According to r2SCAN+rVV10, rhombohedral Sc<sub>2</sub>CO (space group R-3m) has a density of 4.12 g/cm³ and a cohesive energy of 6.92 eV/atom.
According to DFT-r2SCAN, orthorhombic FeCsOSe (space group Ima2) has a density of 4.76 g/cm³, an energy above competing phases of -1 meV/atom and a cohesive energy of 4.07 eV/atom.
According to DFT-r2SCAN, YTa3C4 (space group P4/mmm) has a volume of 12.0 Å³ per atom.
At the PBEsol+DMFT at 600 K with a fixed double counting, paramagnetic level, tetragonal Mn<sub>2</sub>SrSi<sub>2</sub> (space group I4/mmm) (double counting: fixed, kelvin: 600) shows a paramagnet's gap by DMFT of 0.0 eV, a paramagnet's largest lasting local moment along one axis by DMFT of 3.2 μB and a largest instantaneous local moment along one axis by DMFT of 3.42 μB.
According to DFT-PBE, cubic AgPtMg<sub>2</sub> (space group Fm-3m) has a density of 8.55 g/cm³, an energy above competing phases of -18 meV/atom, a cohesive energy of 3.34 eV/atom and a states at Fermi level of 0.32 per eV per atom.
At the DFT-PBE level, hexagonal Ag<sub>2</sub>CuMg<sub>3</sub>Pr<sub>3</sub> (space group P-62m) shows a density of 5.72 g/cm³ and a states at Fermi level of 1.10 per eV per atom.
According to G0W0 with the Wannier-Mott model (from r2SCAN), CdInAsS (space group R3m) has an energy of the lowest direct exciton by G0W0 and the Bethe-Salpeter equation of 0.95 eV.
According to DFT-HSE06, Cs2GeCl6 (space group Fm-3m) has a calculated least direct gap of 3.46 eV.
Experimentally, CrBO3 (R-3c) has a volume of 8.59 Å³/atom (diffraction). According to DFT-PBE, calcite-type chromium borate has a volume of 8.8 Å³ per atom.
At the DFT-r2SCAN level, tetragonal Li<sub>4</sub>Cs<sub>2</sub>Te<sub>3</sub> (space group I4/mmm) shows a net moment of 0.00 μB per atom.
According to DFT-r2SCAN, cubic Mn<sub>3</sub>CBi (space group Pm-3m) has an energy of formation of 0.04 eV per atom.
According to DFT-r2SCAN, hexagonal PdGdSi (space group P-6m2) has a volume of 19.8 Å³ per atom.
At the DFT-PBE level, trigonal In<sub>2</sub>Pd<sub>3</sub>Tb (space group P-3m1) shows a volume of 19.2 Å³ per atom.
At the DFT-r2SCAN level, tetragonal CoThSi (space group I4<sub>1</sub>md) shows a net moment of 0.25 μB per atom.
According to DFT-HSE06, rhombohedral HfLa<sub>2</sub>CaO<sub>6</sub> (space group R3) has an energy of formation of -3.48 eV per atom.
According to DFT-HSE06, OsBi4I2 (space group No. 87) has a calculated band gap of 1.13 eV.